Computed values

When MgSnO3 in P21/m (+3% isotropic strain within the (001) plane) is calculated with SOGGA11-X, the calculated minimum direct band gap is 5.391 eV.
When Mg2CdZnTe4 in I-42m is calculated with PBEsol+D3(BJ)+U, the CBM effective mass is 0.13 m_0.
We ran r²SCAN on rock-salt ZrN in Fm-3m (-1.5% isotropic strain within the (111) plane) and found that its basal-plane resistivity scaling figure of merit (ρ0λ) is 6.907 10⁻¹⁶ Ω m², its ρλ along the c-axis is 6.783 10⁻¹⁶ Ω m², its strain energy is 7.324 meV/atom and its average of the two in-plane principal stresses (tension taken as positive) is -6.824 GPa.
When VCr2 in Fd-3m is calculated with HSE06, the E_f is 0.78 eV atom⁻¹.
When MgYAuGa in F-43m (uniaxial strain ε = -1% along [110]) is calculated with HSE06, the frequency of the lowest Γ-point optical mode (negative values denote imaginary frequencies) is 81.02 cm-1.
We ran HSE06 on ordered K0.25Rb0.75SrBi in I4mm (remark: without LO-TO splitting) and found that its top zone-centre optical mode is 144 cm-1.
We ran r²SCAN on Sb2Te2O7 in C2/m and found that its calculated energy gap is 2.82 eV.
When Zr3Mg2 in R-3m is calculated with TM, the E_f is 0.12 eV atom⁻¹.
We ran rVV10 on InGaTe3 in Cmc21 and found that its average volume per atom is 33.5 Å^3/atom.
When K2ZnO2 in I4/mmm is calculated with mBJ, the calculated energy gap is 3.69 eV.
We ran r²SCAN on Ti2HfSb in P4/mmm (with the lattice vectors of Ti2NbSb) and found that its intrinsic resistivity at 300 K is 59.6 μΩ·cm.
We ran LDA on stannite Cu2ZnGeSe4 (remark: doubtful: it includes the strain energy of another functional's geometry) and found that its E_f is -0.33 eV atom⁻¹.
We ran HSE06 on CaMgAu2Zn in F222 and found that its average volume per atom is 21.4 Å^3/atom.
We ran PBEsol on A15 V3Au in Pm-3n (-0.8% biaxial strain in the (110) plane) and found that its frequency of the lowest Γ-point optical mode (negative values denote imaginary frequencies) is 84.73 cm-1.
When Ba2YZrO6 in C2/m (+1.2% isotropic strain within the (001) plane) is calculated with r²SCAN (remark: without LO-TO splitting), the top zone-centre optical mode is 714 cm-1.
We ran rev-vdW-DF2 on MnP-type NiSi in Pnma (+0.75% uniaxial strain along [010]) and found that its average volume per atom is 12.1 Å^3/atom. As measured, unstrained NiSi (Pnma) has a volume of 12.15 Å³/atom (diffraction).